- orthorhombic MgO4SnZn [#74]: r2SCANh computed band gap 3.78 eV
- monoclinic O9P2Te2 [#9]: HSE06, with r2SCAN's spin-orbit correction computed photodiode band gap 4.93 eV
- tetragonal Rb3Nb(O2)4 (rubidium tetraperoxoniobate) [#121]: r2SCANh (remark: without LO-TO splitting) top zone-centre optical mode 941 1/cm [measured: highest zone-centre phonon = 838 cm⁻¹ (powder, Raman)]
- tetragonal Au2BaS2 [#141]: perturbation theory (r2SCAN) ε∞ (AMSET input) 6.0
- orthorhombic H2InZr3 [#40]: r2SCAN bulk modulus K 102 GPa
- tetragonal HgK2SnTe4 [#121]: r2SCAN+rVV10 lattice thermal conductivity κa at 300 K from r2SCAN BTE calculations 0.55 W m-1 K-1, lattice contribution to the thermal conductivity along b at 300 K (Boltzmann transport, r2SCAN meta-GGA) 0.55 W m-1 K-1, κph ∥ c (300 K, BTE, r2SCAN) 1.11 W m-1 K-1, cutoff MFP giving half of the total lattice thermal conductivity at 300 K by the BTE with the r2SCAN meta-GGA 13.8 nm, r2SCAN-BTE orientationally averaged lattice thermal conductivity at 300 K in the isotopically pure limit 0.74 W m-1 K-1, four-phonon contribution to the total scattering rate of heat-carrying phonons at 300 K (BTE, r2SCAN) 12.6 %
- orthorhombic SnSr2 [#62]: r2SCAN+rVV10 bulk modulus K 28 GPa
- orthorhombic AlCdSbTe [#31], temperature: 300: Boltzmann equation in r2SCAN orientation-averaged phonon thermal conductivity at 300 K from r²SCAN Boltzmann transport calculations 5.59 W m-1 K-1, worst-direction phonon thermal conductivity kph at 300 K (Boltzmann transport, r2SCAN) 4.40 W m-1 K-1, max/min LTC anisotropy at 300 K (DFT-r2SCAN + BTE) 1.58, mean relative phonon linewidth at 300 K (r2SCAN) 1.1 %, relative coherence contribution to the lattice thermal conductivity at 300 K (r2SCAN) 0.76 %
- tetragonal KFeO2 (potassium ferrite) [#122], (213) surface: r2SCAN (remark: may be polar) E_surf 0.99 J/m2
- MgTeO4 [P2/c]: r2SCAN ΔHf -1.80 eV atom⁻¹
- AgAsO3 [R-3], (0001) surface: r2SCAN E_surf 0.54 J/m2
- tetragonal Al8CaMn4 [#139], (101) surface: r2SCAN E_surf 1.47 J/m2
- tetragonal Al3Fe4Ga [#139], (112) surface: r2SCAN work function φ 4.47 eV
- orthorhombic BeO4Y2 [#62]: HSE06 lattice thermal conductivity along the most conductive direction at 300 K from the Boltzmann transport equation with HSE06 4.87 W m-1 K-1
- cubic AlNSc3 [#221]: r2SCAN, with independent particles extinction coefficient κ of the film at a wavelength of 193 nm 2.15, refractive index n of the film at 193 nm 1.26, thickness giving an optical density (OD) of 3 at a wavelength of 193 nm 51 nm
- rhombohedral CaSeO3 (calcium selenite) [#148], temperature: 300: HSE06 κL,c (300 K, BTE, HSE06) 2.64 W m-1 K-1
- rhombohedral Cu4Ga2Zn3 [#166]: r2SCAN electrical resistivity at 300 K 7.0 uOhm cm
- orthorhombic CsMgPO4 (cesium magnesium phosphate) [#62]: HSE06 computed minimum vertical gap between the valence and conduction bands 6.29 eV, computed band gap in the presence of spin-orbit coupling 6.29 eV
- scheelite-type rubidium perrhenate, (112) surface: r2SCAN+rVV10 E_surf 0.29 J/m2
- scheelite hafnium germanate: Boltzmann equation in r2SCAN Wigner coherence term as a fraction of the total lattice thermal conductivity at 300 K (r2SCAN, Boltzmann transport) 2.99 %, max/min LTC anisotropy at 300 K (DFT-r2SCAN + BTE) 1.42, worst-direction phonon thermal conductivity kph at 300 K (Boltzmann transport, r2SCAN) 9.72 W m-1 K-1, r2SCAN Boltzmann-equation mean phonon linewidth relative to frequency at 300 K 1.08 %, lattice thermal conductivity (κxx + κyy + κzz)/3 at 300 K in r2SCAN 12.46 W m-1 K-1
- tetragonal AgCd2GaTe4 [#121]: AMSET without the carriers' screening of phonons (r2SCAN's bands fitted to HSE06's, with spin-orbit coupling) hole mobility at 900 K (AMSET) 21 cm2/V·s, AMSET power factor S²σ at optimal hole doping at 900 K 16.0 μW/(cm K²), Seebeck coefficient calculated with AMSET at 900 K and a hole concentration of 10¹⁹ cm⁻³ 418 uV/K, dimensionless figure of merit at 900 K, optimized over hole concentration, for an assumed phonon thermal conductivity 0.89, hole mobility μh at 900 K along the second-highest-mobility axis (AMSET) 21 cm2/V·s, 1/τ_POP (holes, pure crystal, 900 K) 129.8 per ps
- rhombohedral CdSeTeZn [#160]: r2SCAN mean atomic volume 28.7 Å^3/atom
- monoclinic HfSbTe [#12], temperature: 300: HSE06 four-phonon scattering fraction for heat-carrying phonons at 300 K (BTE, HSE06) 4.4 %, phonon mean-free-path at a normalised accumulated thermal conductivity of 0.5 at 300 K (Peierls–Boltzmann equation, HSE06) 35.9 nm
- tetragonal AgGa2LiS4 [#82], temperature: 300, mass of: Li, mass: 63.5: Boltzmann equation in r2SCAN, with Li's mass set to 63.5 coherence fraction κC/(κP + κC) at 300 K from r2SCAN BTE calculations with one element's mass modified 3.40 %, r2SCAN BTE 4ph share of heat-carrying phonon scattering at T = 300 K with mass substitution on one element 19.9 %, κ-weighted median phonon MFP at 300 K with mass substitution on one element (Boltzmann transport, r2SCAN meta-GGA) 86.4 nm, κph,a (300 K, r2SCAN BTE, modified mass for one atomic species) 3.10 W m-1 K-1, b-axis lattice thermal conductivity at 300 K (BTE, r2SCAN) with the atomic mass of one element changed 3.10 W m-1 K-1, κL along c at 300 K (r2SCAN BTE, mass of one atomic species changed) 2.82 W m-1 K-1